{"formula": "delafossite CuLaO2", "xc": "MS1", "volume [Å³/atom]": 18.2, "experiment": "volume = 18.10 Å³/atom (diffraction)"}
{"formula": "Zr2NbMo5", "sg": "C2/m", "xc": "r2SCAN+SOC", "volume [Å³/atom]": 17.2}
{"formula": "In2TeS4", "sg": "C2/m", "xc": "rVV10", "energy of formation [eV/atom]": -0.43}
{"formula": "SnIn2CdO6", "sg": "R3", "case": "under uniaxial strain of +3% in the [1-100] direction, other dimensions fixed", "xc": "r2SCAN meta-GGA", "remark": "doubtful: two programs disagree under PBEsol", "energy relative to the unstrained cell [meV/atom]": 9.686}
{"formula": "SnAuPd4", "sg": "C2", "xc": "r2SCAN meta-GGA", "density of states within about 0.4 eV of the Fermi level [states/eV per atom]": 0.477, "highest zone-centre vibration of the computed cell [cm⁻¹]": 184.4}
{"formula": "ScKSTe", "sg": "R3m", "xc": "CAM-B3LYP", "calculated band gap [eV]": 4.23}
{"formula": "BaTeF6", "sg": "C2/m", "case": "on the lattice of SrTeF6", "xc": "r2SCAN meta-GGA", "remark": "doubtful: a control may not isolate what it is meant to, or may not be quite as described", "mean electronic relative permittivity": 2.159}
{"formula": "Ga4NP2Sb", "sg": "P3m1", "case": "+2% uniaxial strain along [1-100], other dimensions held", "xc": "MACE-MPA-0 (machine-learned potential)", "energy relative to the unstrained cell [meV/atom]": 1.735, "uniaxial stress, positive in tension [GPa]": 1.331}
{"formula": "Al4Cu", "sg": "R-3m", "xc": "HSE06 hybrid DFT", "density of states within about 0.2 eV of the Fermi level [states/eV per atom]": 0.310}
{"formula": "Al2PAs", "sg": "R-3m", "xc": "DFT (PBEsol)", "bulk modulus [GPa]": 98}
{"formula": "ZnLaSi", "sg": "P6_3/mmc", "xc": "DFT (PBEsol)", "bulk modulus [GPa]": 84}
{"formula": "InAgAuPt", "sg": "P4_2/mmc", "xc": "optB88-vdW", "density of states within about 0.2 eV of the Fermi level [states/eV per atom]": 0.376}
{"formula": "Ba4As2HBr", "sg": "R-3m", "xc": "HSE06 hybrid DFT", "calculated smallest direct gap [eV]": 1.952}
{"formula": "ZnRh4Mg2Si", "sg": "P4/mmm", "xc": "MACE-MPA-0 (machine-learned potential)", "remark": "without LO-TO splitting", "top optical phonon [cm-1]": 343}
{"formula": "ordered Ge0.5Si0.5C", "sg": "R3m", "case": "shear strain of +2.4% between the [1-100] and [0001] directions", "xc": "mBEEF", "energy relative to the unstrained cell [meV/atom]": 1.318, "shear stress [GPa]": 2.724}
{"formula": "TiS2", "sg": "P6_3mc", "case": "under biaxial strain of +1.6% in the (0001) plane", "xc": "r2SCAN+D3(BJ)", "lowest optical phonon at the zone centre (negative if imaginary) [cm⁻¹]": 29.34}